First-principles data

compound & symmetry & case & functional & remark & result & measured \\
\hline
2H-WSe2 & No. 194 & Bi_{Se} center, biaxial ε_∥ = -0.5% on (0001), doping level 1/16 & PBE & - & theoretical largest spacing between adjacent energy levels near the Fermi level 0.642 eV; theoretical HOMO-LUMO energy gap ΔE_HL 0.000 eV & undoped WSe2 (layer-type, P63/mmc): band gap = 1.2 eV \\
scheelite-type SrMoO4 & I41/a & neutral Sr vacancy, 24-atom cell & PBE & - & theoretical largest spacing between adjacent energy levels near the Fermi level 3.468 eV; theoretical HOMO-LUMO energy gap ΔE_HL 0.000 eV & - \\
Ge3Si3N8 & P-6 & neutral H interstitial, 28-atom cell & PBE & - & theoretical largest spacing between adjacent energy levels near the Fermi level 2.245 eV; theoretical HOMO-LUMO energy gap ΔE_HL 0.000 eV & - \\
rock-salt CaSe & - & P_{Se} center, substitution level 1/16 & PBE & doubtful: the moment doesn't fit the electron count, so bands are partly filled on this k-mesh & theoretical largest spacing between adjacent energy levels near the Fermi level 1.816 eV; theoretical HOMO-LUMO energy gap ΔE_HL 0.000 eV & undoped CaSe (NaCl type, Fm-3m): band gap = 3.85 eV (single crystal, 2 K, indirect, X conduction band to Γ valence band) \\
orthorhombic Pb2HfTiO6 & No. 25 & - & HSE06 & - & theoretical largest spacing between adjacent energy levels near the Fermi level 3.657 eV; theoretical HOMO-LUMO energy gap ΔE_HL 3.657 eV & - \\
tetragonal Sr2HfSnO6 & No. 87 & - & PBEsol & - & theoretical largest spacing between adjacent energy levels near the Fermi level 3.722 eV; theoretical HOMO-LUMO energy gap ΔE_HL 3.722 eV & - \\
beta-Li3Sb & - & V_{Sb}× center, periodic cell with 32 atoms & PBEsol & doubtful: the moment doesn't fit the electron count, so bands are partly filled on this k-mesh & theoretical largest spacing between adjacent energy levels near the Fermi level 0.319 eV; theoretical HOMO-LUMO energy gap ΔE_HL 0.000 eV & undoped Li3Sb (β, Fm-3m): band gap = 1.25 eV \\
InBiPBr & - & two-dimensional (2D) nanosheet, in-plane strain ε_xx = ε_yy = +2% & WC & - & theoretical largest spacing between adjacent energy levels near the Fermi level 0.293 eV; theoretical HOMO-LUMO energy gap ΔE_HL 0.044 eV & - \\
WS2 & - & As_{S} center in a sheet, dopant: As, 7.14% & HSE06 & - & theoretical largest spacing between adjacent energy levels near the Fermi level 2.034 eV; theoretical HOMO-LUMO energy gap ΔE_HL 0.000 eV & - \\
monoclinic Ge2SeTe & No. 8 & - & HSE06@PBE & doubtful: the step to a band edge, which was taken from another method's bands, may not hold here & theoretical largest spacing between adjacent energy levels near the Fermi level 0.697 eV; theoretical HOMO-LUMO energy gap ΔE_HL 0.697 eV & - \\
triclinic GeSi5 & No. 2 & As_{Ge} center, substitution level 1/4 & rSCAN & - & theoretical largest spacing between adjacent energy levels near the Fermi level 0.551 eV; theoretical HOMO-LUMO energy gap ΔE_HL 0.000 eV & - \\
tetragonal LaCuOSe & No. 129 & As_{Se} center, substitution level 1/8 & AM05 & - & theoretical largest spacing between adjacent energy levels near the Fermi level 1.531 eV; theoretical HOMO-LUMO energy gap ΔE_HL 0.000 eV & undoped LaCuOSe (P4/nmm): band gap = 2.8 eV (powder, diffuse reflectance absorption edge) \\
WSSe & - & V_{W}× center in a sheet, periodic cell with 36 atoms & HSE06@PBE & doubtful & theoretical largest spacing between adjacent energy levels near the Fermi level 0.780 eV & - \\
triclinic MnZnO2 & No. 1 & V_{Zn}× center (site 1 of 2), periodic cell with 32 atoms & HSE06 & - & theoretical largest spacing between adjacent energy levels near the Fermi level 1.243 eV; theoretical HOMO-LUMO energy gap ΔE_HL 1.243 eV; total spin moment m_s of the cell 2 Bohr magnetons; highest spin moment of any atom 4.024 Bohr magnetons & - \\
vacancy-ordered double perovskite Rb2PtCl6 & - & Se_{Cl} center, dopant: Se, 16.7% & PBE & - & theoretical largest spacing between adjacent energy levels near the Fermi level 0.470 eV; theoretical HOMO-LUMO energy gap ΔE_HL 0.000 eV & - \\
Cd3Hg2S5 & R3m & neutral S-on-Hg antisite (site 1 of 2), 30-atom cell & HSE06 & - & theoretical largest spacing between adjacent energy levels near the Fermi level 1.347 eV; theoretical HOMO-LUMO energy gap ΔE_HL 1.347 eV & - \\